First-principles data

formula & symmetry & case & method & remark & highest optical phonon frequency at Γ [cm-1] & experiment \\
\hline
orthorhombic CoCuPd$_{8}$ & Cmmm, no. 65 & - & PET-OMat-S (machine-learned potential) & without LO-TO splitting & 223 & - \\
monoclinic Sc$_{2}$InGaN$_{4}$ & Pm, no. 6 & - & SOGGA & without LO-TO splitting & 645 & - \\
monoclinic CsRbK$_{2}$Br$_{4}$ & P2/m, no. 10 & - & r2SCAN & without LO-TO splitting & 125 & - \\
tetragonal Rh$_{2}$PdAuNi$_{4}$Ge$_{4}$ & I4mm, no. 107 & +1.6% biaxial strain in (001), no Poisson relaxation & r2SCAN & without LO-TO splitting & 291 & - \\
monoclinic zinc tungstate & - & - & PBEsol & without LO-TO splitting & 880 & highest zone-centre phonon 906.9 cm⁻¹ (wolframite, highest Raman-active mode (Ag); infrared modes not listed, Raman spectroscopy) \\
chalcopyrite CdGeAs2 & I-42d & -3% uniaxial strain along [110] & r2SCAN & without LO-TO splitting & 267 & CdGeAs2 (I-42d): highest zone-centre phonon 274 cm⁻¹ (at room temperature, by Raman scattering, on a slice of an ingot) \\
NaAgMgSiTe4 & I-4 & - & HISS & without LO-TO splitting & 375 & - \\
monoclinic Cs$_{2}$BaSn$_{2}$Te$_{4}$ & C2/m, no. 12 & - & r2SCAN & without LO-TO splitting & 160 & - \\
Ga6Se5S & P3m1 & at 1.5 GPa & rVV10 & without LO-TO splitting & 312 & - \\
tetragonal CuScTe$_{2}$ & I$\bar{4}$2d, no. 122 & - & r2SCAN & without LO-TO splitting & 240 & - \\
tetragonal Sn$_{4}$O$_{5}$ & I4/m, no. 87 & - & MACE-MPA-0 (machine-learned potential) & without LO-TO splitting & 367 & - \\
orthorhombic TiCu & Pmma, no. 51 & - & r2SCAN & doubtful: it relaxed to a cell whose proportions differ from the given one's by over 8%; without LO-TO splitting & 272 & - \\
rhombohedral LaPt$_{2}$Al & R$\bar{3}$m, no. 166 & - & PBEsol & without LO-TO splitting & 319 & - \\
orthorhombic Ni$_{3}$S & Cmcm, no. 63 & - & HSE06 & doubtful: it relaxed to a cell whose proportions differ from the given one's by over 8%; without LO-TO splitting & 432 & - \\
tetragonal AgInSn$_{2}$ & P4/mmm, no. 123 & applied [100]–[001] shear of +4.5% & HISS & without LO-TO splitting & 107 & - \\
α-calcium fluoride & - & applied [110]–[001] shear of +2.25% & vdW-DF3-opt1 & without LO-TO splitting & 330 & unstrained CaF2 (fluorite, Fm-3m): highest zone-centre phonon 323 cm⁻¹ (single crystal, 300 K, Raman spectroscopy) \\